Computed values

compound  space group  functional  remark  magnetization M [μB/atom]  experimental value
Ba6 P1 Rh1  R-3  r2SCAN  -  0.00  -
As3 Ba3 Sr2  P6_3/mcm  r²SCAN+rVV10  -  0.00  -
columbite cobalt niobate  -  LDA  in its own antiferromagnetic order  0.00  -
Ba3Zn2Ga  C2/c  r2SCAN  -  0.00  -
Al2 Ba1 Sr2  Cmc2_1  r²SCAN+rVV10  -  0.00  -
delafossite CuFeO2  R-3m  HSE06  in its own antiferromagnetic order  0.00  saturation moment per atom 1.25 μB (delafossite, rhombohedral, powder, in a saturating field, 8 K, pulsed-field magnetization)
Mn2FeGa  Imm2  r2SCAN  -  0.23  Mn2FeGa (tetragonal Heusler (D0_22-type), I4/mmm): saturation moment per atom 0.1775 μB (5 K, magnetometry)
Ag2 Al1 La2  C2/m  r2SCAN  -  0.00  -
Br3 I2 K6  C2/m  r²SCAN+rVV10  -  0.00  -
As1 Sr2  Fm-3m  r²SCAN+rVV10  -  0.00  -
Al2 Ca5 Sn1  I4/mcm  r2SCAN  -  0.00  -
Ir2ZrIn  I4/mmm  r2SCAN  -  0.00  -